We ran PET-OMat-S (machine-learned potential) on Fe5Sn2Si [Cmmm, orthorhombic] (uniaxial strain ∥ [010]: +3%) (remark: not the ground state) and found that its atomic volume is 14 Å3/atom.

We ran BEEF-vdW on IrPtNi3Al5 [P4mm] and found that its atomic volume is 13 Å3/atom.

When BaIrPtO6 [P312, trigonal] ((0001) biaxial strain, ε = -0.5%) is calculated with MACE-MPA-0 (machine-learned potential), the atomic volume is 16 Å3/atom.

When TiFeRhGe [F-43m, cubic] is calculated with MACE-MPA-0 (machine-learned potential), the atomic volume is 13 Å3/atom.

We ran MACE-MPA-0 (machine-learned potential) on Sn2TiGe3Se12 [P1, triclinic] and found that its atomic volume is 31 Å3/atom.

We ran r2SCAN on V3Ru2 [C2/m, monoclinic] and found that its atomic volume is 13 Å3/atom.

We ran r2SCAN+rVV10 on NbTiS2Se2 [R3m, rhombohedral] (under 3 GPa pressure) and found that its atomic volume is 20 Å3/atom.

We ran rev-vdW-DF2 on ZrPt3S4Se4 [P3m1, trigonal] (under 1 GPa pressure) and found that its atomic volume is 20 Å3/atom.

When In5Al3P4Sb4 [R3m] is calculated with HSE03, the atomic volume is 28 Å3/atom.

We ran r2SCAN on LaAlB2O6 [R-3, rhombohedral] and found that its atomic volume is 11 Å3/atom.

When C5H5NO3 [Pnma] (at 2 GPa) is calculated with r2SCAN+D3(BJ), the atomic volume is 9 Å3/atom. When C5H5NO3 (Pnma) at ambient pressure is measured, the volume is 10.29 Å³/atom (293 K, diffraction).

When Lu4FeMg3 [P4/mmm, tetragonal] is calculated with PBEsol, the atomic volume is 23 Å3/atom.

We ran SevenNet-0 (machine-learned potential) on YAuGa [C2/m, monoclinic] and found that its atomic volume is 21 Å3/atom.

We ran r2SCAN on Na2ThF6 [Immm, orthorhombic] and found that its atomic volume is 14 Å3/atom.

We ran r2SCAN on AuCu5 [Pmmn, orthorhombic] (uniaxial strain ∥ [001]: -0.75%) and found that its atomic volume is 13 Å3/atom.

We ran PBEsol on ReRh5Ni2 [I4/mmm, tetragonal] and found that its atomic volume is 13 Å3/atom.

We ran PBEsol on ordered CsSn0.5Ge0.5I3 [R3m, rhombohedral] (uniaxial strain ∥ [11-20]: +1%) and found that its atomic volume is 43 Å3/atom.

When Hf3Zr2MnGaSb2 [Amm2] (spins alternating (001) planes) is calculated with PBEsol, the atomic volume is 21 Å3/atom.

We ran r2SCAN+rVV10 on C3H3BrN2O3 [P2_1/m, monoclinic] (under 6 GPa pressure) and found that its atomic volume is 9 Å3/atom.

We ran HSE06 on BeHg3S4 [P-43m, cubic] (under 0.5 GPa pressure) and found that its atomic volume is 22 Å3/atom.

We ran r2SCAN on NbPt5Pd2 [I4/mmm, tetragonal] and found that its atomic volume is 15 Å3/atom.

When Ti2PSb [P63/mmc] (+1% uniaxial strain along [11-20]) is calculated with optB88-vdW, the atomic volume is 19 Å3/atom.

We ran PBEsol on Sc2Pt3Pd3 [Pmmm] and found that its atomic volume is 15 Å3/atom.

We ran r2SCAN-L on Mg3AuAg2 [P4/mmm] and found that its atomic volume is 18 Å3/atom.